Computed values

lithium carbonate (C2/m) by GGA-PBE → calculated direct band gap 4.698 eV [observed: Li2CO3 (C2/c): optical gap 7.5 eV (roughly, between 7.1 and 7.6 eV by the onset's assumed shape, at 295 K, by reflection electron energy loss spectroscopy)]
GeSc2S2Te2 (Imm2) by GGA-PBE → volume per atom 25.2 A^3/atom
La2AuAgSb4 (P-4m2) by PET-OMat-S (machine-learned potential) (remark: without LO-TO splitting) → highest Γ-point phonon frequency 146 1/cm
CaH2O2, two-dimensional crystal, +3% biaxial strain in its plane by GGA-PBE → E(ε) − E(0) 6.637 meV/atom, mean in-plane 2D stress (positive = tensile) 1.674 N/m
MgSe2 (I4/mmm) by PBE+D3(BJ) → calculated density 4.830 g/cm3, average distance from each atom to its closest neighbor 2.639 angstrom, lattice parameter a 3.617 angstrom, lattice parameter c 9.578 angstrom, average distance from the Mg site to its 8 nearest neighbors 2.854 angstrom
TaMo3S8 (Imm2), -1.5% biaxial strain in the (010) plane by GFN1-xTB (tight binding) (remark: doubtful: it relaxed to a cell whose proportions differ from the given one's by over 8%) → density of electronic states g(E) within roughly 0.4 eV on either side of the Fermi level 0.329 states/eV per atom, E(ε) − E(0) 4.647 meV/atom, ⟨σ∥⟩ (tension positive) -3.055 GPa
rutile titanium dioxide, +0.75% biaxial strain in the (001) plane by WC → lowest zone-center optical phonon frequency (negative if imaginary) 55.77 1/cm
Ge2SSe (P21/m), -0.75% uniaxial strain along [010] by rev-vdW-DF2 → calculated Eg 0.93 eV [observed: unstrained Ge2SSe (alloy, Pnma): band gap 1.28 eV (optical absorption)]
hafnium diselenide (Fm-3m) by PBE+D3(BJ) → volume per atom 22.8 A^3/atom
K3Co2Cl7 (I4/mmm) by DFT-LDA → magnetic moment 0.44 μB per atom
In2AlSb3 (I-4m2), +0.5% biaxial strain in the (001) plane by PET-OMat-S (machine-learned potential) → E(ε) − E(0) 0.282 meV/atom, ⟨σ∥⟩ (tension positive) 0.262 GPa
dicopper tin trisulfide (Cc), -1.2% uniaxial strain along [010] by GGA-PBEsol → distance from tin to the furthest atom in its first coordination sphere 2.513 angstrom, average transverse strain 0.397 %
HfTi2SiO8 (Pmm2) by revTPSS → electron band mass 0.79 m₀
LiInPI (R3m), at 0.5 GPa by GGA-PBEsol → electron band mass 0.40 m₀
Zn6GaSb (P-6m2) by PET-OMAD-S (machine-learned potential) → formation energy from the elements 0.12 eV/atom
Ga2Al4NP5 (P3m1) by GGA-PBE (remark: doubtful: it includes the strain energy of another functional's geometry) → formation energy from the elements -0.47 eV/atom
NaYZr2O6 (Amm2), at 1.5 GPa by DFT-LDA → calculated direct band gap 3.691 eV
HfGeSi2O8 (Pm) by GGA-PBEsol (remark: without LO-TO splitting) → highest Γ-point phonon frequency 880 1/cm
ZrGeSi2O8 (C2/m), at 8 GPa by r2SCAN meta-GGA → volume per atom 9.1 A^3/atom
HfGeSiO6 (P2) by GGA-PBEsol → formation energy from the elements -2.59 eV/atom
W2MoO9 (Cmmm), -1.5% uniaxial strain along [010] by PET-OMat-S (machine-learned potential) → E(ε) − E(0) 3.738 meV/atom, axial stress under uniaxial loading (tensile positive) -5.111 GPa
Hf3ZrSe8 (P-42m) by SevenNet-0+D3(BJ) (machine-learned potential) → arithmetic mean of the Voigt and Reuss shear moduli 12.34 GPa, VRH Young's modulus 35.63 GPa, C11 148.9 GPa, C12 91.70 GPa, C13 80.38 GPa, C33 148.4 GPa
Zr3Si3N8 (R3), +0.5% uniaxial strain along [0001] by DFT-LDA → calculated Eg 2.32 eV
In2GaAl2P5 (Cm), +0.75% biaxial strain in the (100) plane by MACE-MPA-0 (machine-learned potential) → volume per atom 23.2 A^3/atom